orthorhombic BiAgCs2 (Cmcm) / PBE / density: 5.242 g/cm³ / mean distance to the nearest neighbour: 3.388 Å / lattice constant a: 11.94 Å / lattice constant b: 8.647 Å / lattice constant c: 7.152 Å / mean distance from Cs to its 15 nearest neighbours: 4.322 Å
rutile RhO2(001), film 9.3 angstroms in thickness / SevenNet-l3i5 (machine-learned potential) / surface energy: 1.6 J/m2
Janus SnSSe (P3m1), sheet, 3 layers / LDA / calculated band gap: 0.6 eV [experiment: SnSSe (alloy, P-3m1): band gap 1.59 eV (nanostructure, diffuse reflectance)]
monoclinic ordered Pt2Ge0.5Si0.5 (C2/m) / PBE+rVV10L (remark: doubtful: it includes the strain energy of another functional's geometry) / formation energy: -0.5 eV/atom
orthorhombic ReMoS2Te2 (Imm2) / r2SCAN / density of states within about 0.4 eV of the Fermi level: 0.384 states/eV per atom
Cd2Zn2S3Te (P3m1), Sb substituting for Te, 1 in 4 / PBE / lattice constant a: 4.085 Å / lattice constant c: 13.92 Å / mean distance from the doped site to its 4 nearest neighbours: 2.708 Å / change in volume per atom: -0.695 %
MgZnSSe (R3m), (11-20) surface, 8.1 Å film / WC / electron affinity: 3.6 eV
alpha-CsCl (Pm-3m) / r2SCAN / lattice constant a: 4.140 Å [experiment: a = 4.11 Å (CsCl type, 298 K)]
wurtzite GaP (P63mc), (10-10) surface, 10.1 Å film / revPBE / calculated smallest direct gap: 1.583 eV [experiment: GaP (P63mc): band gap 2.19 eV (nanostructure, film, 10 K, photoluminescence excitation)]
TiS3, v_S[0] (3-fold site) in a sheet, 32-atom simulation cell / LDA (remark: doubtful) / ionization potential: 5.5 eV
monoclinic Ni2Fe3 (C2/m) / PBEsol / volume: 11 Å³/atom
rhombohedral NiBe (R-3m) / PBE / lattice constant a: 3.693 Å / lattice constant c: 4.521 Å / density: 6.316 g/cm³ / mean distance to the nearest neighbour: 2.260 Å / mean distance from Be to its 8 nearest neighbours: 2.261 Å [experiment: NiBe (Pm-3m): density 6.252 g/cm³ (X-ray density)]